{"compound": "TiN", "space_group": "P63/mmc", "system": "on the lattice of ZrN", "method": "DFT-PBE", "remark": "doubtful", "mean Fermi speed [10⁵ m/s]": 2.760}
{"compound": "zirconium nitride (ZrN)", "space_group": "P6₃/mmc", "system": "(0001) biaxial strain, ε = -1.5%", "method": "optB88-vdW", "remark": "doubtful", "mean Fermi speed [10⁵ m/s]": 4.719}
{"compound": "fcc silver", "method": "DFT-PBEsol", "mean Fermi speed [10⁵ m/s]": 14.19, "Voigt–Reuss–Hill shear modulus [GPa]": 34.93, "polycrystalline Young's modulus (Hill) [GPa]": 95.47, "elastic stiffness constant C11 [GPa]": 144.0, "elastic stiffness constant C12 [GPa]": 107.0, "elastic stiffness constant C44 [GPa]": 53.36, "experiment": "shear modulus = 27 GPa (approximate), Young's modulus = 75.8 GPa (fcc), C11 = 124 GPa (single crystal, 300 K), C12 = 92 GPa (cubic, single crystal, 298 K, adiabatic), C44 = 46 GPa (fcc, single crystal)"}
{"compound": "L12 Ni₃Mn", "method": "DFT-r2SCAN", "remark": "doubtful", "mean Fermi speed [10⁵ m/s]": 4.628}
{"compound": "AgAu₃", "space_group": "Pm-3m", "system": "constrained to the CuAu₃ lattice", "method": "WC", "mean Fermi speed [10⁵ m/s]": 10.55}
{"compound": "BaK₃", "space_group": "Fm-3m", "method": "PBE+D4", "remark": "doubtful", "mean Fermi speed [10⁵ m/s]": 4.732}
{"compound": "GaSn₃", "space_group": "Fm-3m", "system": "at 3 GPa", "method": "DFT-PBEsol", "remark": "doubtful", "mean Fermi speed [10⁵ m/s]": 11.15}
{"compound": "GaAlNSb", "space_group": "R3m", "method": "DFT-PBEsol", "remark": "doubtful", "mean Fermi speed [10⁵ m/s]": 4.997}
{"compound": "Mg₂TlCd", "space_group": "F-43m", "method": "DFT-PBEsol", "remark": "doubtful", "mean Fermi speed [10⁵ m/s]": 11.69}
{"compound": "Ag₂CuBi", "space_group": "P3m1", "method": "SCAN", "remark": "doubtful", "mean Fermi speed [10⁵ m/s]": 8.418}
{"compound": "CsCl-type LiAu", "space_group": "Pm-3m", "method": "AM05", "remark": "doubtful", "mean Fermi speed [10⁵ m/s]": 8.752}
{"compound": "LiTl", "space_group": "Fd-3m", "system": "constrained to the LiCd lattice", "method": "DFT-PBEsol", "remark": "doubtful", "mean Fermi speed [10⁵ m/s]": 8.643}
{"compound": "hcp cobalt", "space_group": "P6₃/mmc", "system": "(0001) biaxial strain, ε = -1.6%", "method": "WC", "remark": "doubtful", "mean Fermi speed [10⁵ m/s]": 3.597}
{"compound": "bcc aluminum", "method": "DFT-PBE", "remark": "doubtful", "mean Fermi speed [10⁵ m/s]": 16.14}
{"compound": "AgIn", "space_group": "P3m1", "system": "+0.8% uniaxial strain along [0001]", "method": "DFT-PBEsol", "mean Fermi speed [10⁵ m/s]": 9.388, "strain energy per atom [meV/atom]": 0.374, "uniaxial stress (+ tensile, − compressive) [GPa]": 0.567}
{"compound": "NiCuAl₂", "space_group": "P-6m2", "method": "DFT-PBE", "remark": "doubtful", "mean Fermi speed [10⁵ m/s]": 5.682}